Computed values

PbSi3C in C2/m by GGA-PBEsol (remark: doubtful) -> D(E) averaged from about 0.2 eV below to about 0.2 eV above EF 0.222 states/eV per atom
copper iron tin sulphide in I-42m, +3% [110] uniaxial strain by GGA-PBE -> D(E) averaged from about 0.2 eV below to about 0.2 eV above EF 0.329 states/eV per atom, electron spin polarization in an energy window around EF -61.17 %, maximum spin magnetic moment on a single atom 3.062 μB, energy relative to the unstrained structure 4.124 meV per atom, σ (uniaxial, tension positive) 2.275 GPa
Zn4S3Se in R-3m, pressure: 1.5 GPa by GGA-PBEsol -> D(E) averaged from about 0.2 eV below to about 0.2 eV above EF 0.165 states/eV per atom
HfZrW2P4 in Pmm2, -2.25% biaxial strain in the (010) plane by GGA-PBEsol (remark: doubtful) -> D(E) averaged from about 0.2 eV below to about 0.2 eV above EF 0.132 states/eV per atom
CuAuO2 in R-3m by GGA-PBEsol -> D(E) averaged from about 0.2 eV below to about 0.2 eV above EF 0.467 states/eV per atom, mean Fermi speed 3.423 10⁵ m/s
Au3In3N2Sb2 in P4mm by r²SCAN -> D(E) averaged from about 0.2 eV below to about 0.2 eV above EF 0.369 states/eV per atom
FeNi in P3m1 by revPBE -> D(E) averaged from about 0.2 eV below to about 0.2 eV above EF 0.907 states/eV per atom, electron spin polarization in an energy window around EF -60.57 %, maximum spin magnetic moment on a single atom 2.600 μB; vs observed: FeNi (alloy, Fm-3m): ordered moment = 2.6 μB (for Fe, neutron diffuse scattering)
K2TaNbS6 in P4/mmm by WC (remark: doubtful) -> D(E) averaged from about 0.2 eV below to about 0.2 eV above EF 0.354 states/eV per atom
alpha-aluminium by PBE+D3(BJ) -> D(E) averaged from about 0.2 eV below to about 0.2 eV above EF 0.388 states/eV per atom
elemental phosphorus in Cmce, pressure: 1 GPa by DFT-LDA -> D(E) averaged from about 0.2 eV below to about 0.2 eV above EF 0.087 states/eV per atom
ZrTiN2 in R-3m by GGA-PBEsol -> D(E) averaged from about 0.2 eV below to about 0.2 eV above EF 0.389 states/eV per atom, mean Fermi speed 6.808 10⁵ m/s
LaMg in Pm-3m, on the lattice of LaZn by revPBE -> D(E) averaged from about 0.2 eV below to about 0.2 eV above EF 0.892 states/eV per atom, mean Fermi speed 4.472 10⁵ m/s
alpha-elemental tin, pressure: 2 GPa by PBEsol+SOC -> D(E) averaged from about 0.2 eV below to about 0.2 eV above EF 0.066 states/eV per atom
Pt2InAs in Pmn21 by PW91 -> D(E) averaged from about 0.2 eV below to about 0.2 eV above EF 0.288 states/eV per atom
FeCoB2 in I-4m2 by PW91 -> D(E) averaged from about 0.2 eV below to about 0.2 eV above EF 0.546 states/eV per atom, electron spin polarization in an energy window around EF -42.79 %, maximum spin magnetic moment on a single atom 1.498 μB
Ta2WMoP4 in Pmm2, +0.5% [100] uniaxial strain by GGA-PBEsol -> D(E) averaged from about 0.2 eV below to about 0.2 eV above EF 0.431 states/eV per atom, energy relative to the unstrained structure 0.272 meV per atom, σ (uniaxial, tension positive) 1.192 GPa